With rVV10, we obtain for C4H12F4O2Te2Ge2 (P-1, triclinic) (at 4.5 GPa) a computed E_g of 2.96 eV.
With PBEsol+DMFT, we obtain for W2CrSe4Te2 (P3m1) a computed E_g of 0.41 eV.
With DD-r2SCANH, we obtain for TlTaF6 (R-3m) a computed E_g of 9.50 eV.
With HSE06+D3(BJ), we obtain for Mo2 S8 Ta1 Ti1 (P-6m2, hexagonal) (+1.6% uniaxial strain along [1-100], other dimensions held) a computed E_g of 0.00 eV.
With HSE06+D3, we obtain for C3H9ClSi (P21/m) (+5.4% shear strain between [001] and [010]) a computed E_g of 7.23 eV.
Calculations on Hg3 Pb1 Te4 (Amm2, orthorhombic) (Amm2 order) with rMS-RPBEl yield a computed E_g of 0.00 eV.
With rev-vdW-DF2, we obtain for CdI2-type HfS2 a computed E_g of 0.91 eV. When it is measured, the band gap is 2.0 eV (1T layered).
Calculations on Li4 Np1 O5 (I4/m, tetragonal) with HSE06 yield a computed E_g of 3.88 eV.
Calculations on Ga1 Ni1 Pt1 Ru1 (F-43m, cubic) with r2SCAN yield a computed E_g of 0.00 eV.
With HSE06, we obtain for Cr1 Cu3 (I4/mmm, tetragonal) a computed E_g of 0.00 eV.
Calculations on Al2 S3 (I41md, tetragonal) with DD-r2SCANH yield a computed E_g of 5.13 eV. Measurements on Al2 S3 (α, P61) find a band gap of 4.1 eV (300 K).
Calculations on Cu3 Nb2 S8 (P-3m1, trigonal) (on the lattice of Pd3Nb2S8) with r2SCAN+rVV10 (remark: doubtful: the gap is so narrow that the bands may be crossed or inverted) yield a computed E_g of 0.05 eV.
With HSE06, we obtain for Ag1 Cs4 O2 Rb1 Se1 (P4/mmm, tetragonal) a computed E_g of 2.26 eV.
With HSE06+D3, we obtain for C5N4 (R3c) (at 1 GPa) a computed E_g of 7.41 eV.
With HSEsol+SOC, we obtain for NbMo5 (Cmmm) a computed E_g of 0.00 eV.
With HSE06, we obtain for Co4 Mo1 Ni2 W1 (Cmmm, orthorhombic) (-2.4% biaxial strain in the (010) plane) a computed E_g of 0.00 eV.